Task: estimate the hybrid DFT (HSE06) result for orthorhombic Sr$_4$FePtO$_8$ in Cmmm.
Answer: maximum on-site magnetic moment 3.31 Bohr magnetons, μ_0M_s 0.00 T and energy by which FM order is favored over the best competing order -12 meV per magnetic atom

Q: What does r2SCAN+U give for trigonal manganese(II) antimonate in P321 (remark: the magnetic order is undecided)?
A: The maximum on-site magnetic moment is 4.23 Bohr magnetons, the μ_0M_s is 0.18 T and the energy by which FM order is favored over the best competing order is -4 meV per magnetic atom.
As measured, it has an ordered moment of 4.12 μB (for Mn, 6 K, neutron powder diffraction) and a saturation moment per atom of 0.5444 μB (trigonal chiral layered, powder, in a saturating field, 2.4 K, pulsed-field magnetisation).